Calculated properties

Formula, Space group, System, Theory, Remark, Calculated band gap [eV], experiment
Cd2AsCl, P3m1, "(11-20)-oriented surface, 4.4 Å thick film", GGA-PBEsol, -, 1.8, -
Al2TeSe, R3m, "sheet, 1 layer", HSE03, -, 2.0, -
Cu3TaSe4, P-43m, -, WC, -, 1.6, band gap 2.35 eV
Al4B4N4Sb3As, P-6m2, -, PBE+D3(BJ), doubtful: the gap is so narrow that the bands may be crossed or inverted, 0.1, -
chalcopyrite ZnSnSb2, -, "(110)-oriented surface, 4.4 Å thick film", GGA-PBEsol, -, 0.5, "bulk ZnSnSb2 (chalcopyrite, I-42d): band gap 0.4 eV (298 K)"
4H-NbSe2, -, "two-dimensional structure, layer count 2", GGA-PBEsol, -, 0.0, "bulk NbSe2 (P-6m2): band gap 0 eV (a metal, no gap)"
3R-MoS2, R3m, -, HSE06@PBE, -, 1.2, -
HgZnSeTe, R3m, "(11-20) surface, 6.5 Å film", revPBE, -, 1.4, -
ordered PbSe0.5S0.5, -, two-dimensional structure, LDA, -, 1.2, -
Li2F, P-3m1, -, GGA-PBEsol, -, 0.0, -
AlB2P3, P3m1, "(11-20)-oriented surface, 6.8 Å thick film", HSEsol, -, 1.4, -
α-cristobalite GeO2, P41212, "(001) surface, 9.1 Å film", PBE+D3(BJ), -, 1.9, "bulk GeO2 (rutile, P42/mnm): band gap 4.68 eV (10 K, optical absorption)"
α-quartz SiO2, P3221, "(0001)-oriented surface, 7.4 Å thick film", HSEsol, -, 5.1, "bulk SiO2 (hexagonal, P3121): band gap 8.9 eV (direct)"
Sr2MgH6, P-3m1, "(10-10)-oriented surface, 14.1 Å thick film", PBE0@PBE, -, 3.1, -
NbN, -, "(11-20)-oriented slab, t ≈ 7 Å, outermost Nb atoms replaced with Ta", HSE, -, 0.0, -
FeSbAs, Pmn21, -, GGA-PBEsol, -, 0.0, -